TaPt2S4Te2 [No. 12], +3% biaxial strain in the (001) plane; PBEsol; volume: 22.7 Å3/atom
AgScInAl [No. 47], -1.5% uniaxial strain along [010]; PBEsol; volume: 18.8 Å3/atom
HfRu2NiGe2 [P-4m2]; PBEsol; volume: 14.8 Å3/atom
Sc5Sb4Te [No. 87]; HSEsol; volume: 24.5 Å3/atom
Ti2MoCo [No. 225]; OFR2; volume: 14.0 Å3/atom
D019 V3Sn; PET-MAD-S 1.6 (machine-learned potential); volume: 15.4 Å3/atom [lab value: volume 15.99 Å³/atom (diffraction)]
SrCaNI [No. 166]; HSE06; volume: 24.8 Å3/atom
Pd3Au2Ga2 [No. 12]; HSE06; volume: 16.1 Å3/atom